Q: What does G0W0+BSE give for Mg₂ScAl₃O₈ [R3̄m]?
A: The exciton binding energy (lowest direct state) is 0.888 eV, the lowest optically allowed excitonic transition energy is 6.451 eV and the refractive index at 589 nm including excitonic effects is 1.814.

Task: estimate the HSEsol result for Hg₂ZnSe₃ [P3m1] (at a pressure of 2 GPa).
Answer: computed minimum direct band gap 0.398 eV

Task: estimate the MACE-MPA-0 (machine-learned potential) result for TiRuNi₂ [P4/mmm].
Answer: B_0 191 GPa

Q: What does DFT-r2SCAN give for Sc₂RuAgC [P4/mmm]?
A: The volume per atom is 16.2 Å³ per atom.

Q: What does PET-OMAD-S+D3(BJ) (machine-learned potential) give for As₃P [P1̄] (remark: without LO-TO splitting)?
A: The highest phonon wavenumber at q = 0 (without LO–TO splitting) is 320 1/cm.

Q: What does DFT-PBEsol give for SnZnSeTe [Pm]?
A: The B_0 is 22 GPa.

Q: What does mBEEF give for BaHfN₂ [P4/nmm]?
A: The computed bandgap is 1.71 eV.
As measured, it has a band gap of 2.17 eV (polycrystal, optical absorption edge).

Task: estimate the r2SCAN+D3(BJ) result for Cu₂SnCl₆ [R3] (+3% biaxial strain parallel to (0001)).
Answer: computed bandgap 0.94 eV

Q: What does DFT-PBEsol give for LaYMo2N6 [Amm2] (-2.25% biaxial strain in the (010) plane)?
A: The volume per atom is 13.7 Å³ per atom.

Q: What does DFT-PBEsol give for Rb5AuI4 [I4/mmm] (+1% biaxial strain in the (001) plane) (remark: without LO-TO splitting)?
A: The highest phonon wavenumber at q = 0 (without LO–TO splitting) is 91 1/cm.

Q: What does DFT-r2SCAN give for TaNbTi₂C₂ [P3m1] (in the TaNbMo₂C₂ lattice)?
A: The electronic density of states near the Fermi level (within about 0.2 eV) is 0.888 states/eV per atom, the Drude plasma energy ħω_p averaged over directions is 4.346 eV, the ħω_p,ab is 4.303 eV, the Drude plasma energy ħω_p along the c axis is 4.430 eV, the orientationally averaged ρλ figure of merit is 8.547 10⁻¹⁶ Ω m² and the resistivity–mean free path product in the basal plane is 8.696 10⁻¹⁶ Ω m².

Task: estimate the DFT-HSE06 result for HfNbCr₄ [F4̄3m].
Answer: volume per atom 14.0 Å³ per atom

Task: estimate the DFT-HSE06 result for B₃P₂Bi [P3m1] (in the B₃P₂Sb lattice).
Answer: electronic density of states near the Fermi level (within about 0.4 eV) 0.053 states/eV per atom

Q: What does PET-OMat-S (machine-learned potential) give for HfMnAuRh [F4̄3m]?
A: The C11 is 135.2 GPa, the C12 is 149.3 GPa and the C44 is 44.55 GPa.

Task: estimate the DFT-r2SCAN result for MgPb₂Sn₂Te₅ [Imm2].
Answer: cell length a 4.484 Å, lattice constant b 6.402 Å, unit-cell parameter c 22.50 Å, ρ 6.756 g/cm³ and mean NN distance 3.116 Å

Q: What does DFT-HSE06 give for LaNaSeTe [R3̄m]?
A: The electron band mass is 1.20 mₑ.

Q: What does DFT-r2SCAN give for CoPt₈ [I4/mmm] (-0.75% biaxial strain parallel to (001))?
A: The volume per atom is 14.9 Å³ per atom.

Task: estimate the DFT-r2SCAN result for cubic AlN [F4̄3m] (+2% biaxial strain parallel to (001)).
Answer: volume per atom 10.6 Å³ per atom
As measured, unstrained AlN (P63mc) has a volume of 10.43 Å³/atom (diffraction).

Task: estimate the MS2 result for cristobalite-type BPO₄ [I4̄] (at a pressure of 12 GPa).
Answer: volume per atom 9.0 Å³ per atom
Experimentally, BPO4 (I-4) at ambient pressure has a volume of 10.38 Å³/atom (diffraction).

Q: What does DFT-r2SCAN give for MgScGaS4 [Imma]?
A: The computed minimum direct band gap is 0.799 eV.

Task: estimate the PET-MAD-S 1.6+D3(BJ) (machine-learned potential) result for ordered In₀.₈₇₅Al₀.₁₂₅Sb [R3m].
Answer: lowest optical-branch frequency at the BZ center (negative for an imaginary mode) 18.63 1/cm, mean κ_lat (T = 300 K) 11.24 W/m-K, phonon thermal conductivity κ_ph in the plane normal to c at 300 K 12.17 W/m-K, κ_ph ∥ c at 300 K 9.371 W/m-K and average lattice thermal conductivity of the isotopically pure crystal at 300 K 11.30 W/m-K

Task: estimate the DFT-r2SCAN result for ZnBiTe [Pmn21].
Answer: lowest optical-branch frequency at the BZ center (negative for an imaginary mode) 30.40 1/cm

Task: estimate the DFT-PBEsol result for Ba₂AlNbO₆ [Fm3̄m] (under uniaxial strain of +1.2% in the [111] direction).
Answer: volume per atom 12.6 Å³ per atom

Q: What does PET-OMat-S (machine-learned potential) give for NbVRh₄Sn₂ [Cmmm] (remark: not the ground state)?
A: The B_0 is 186 GPa.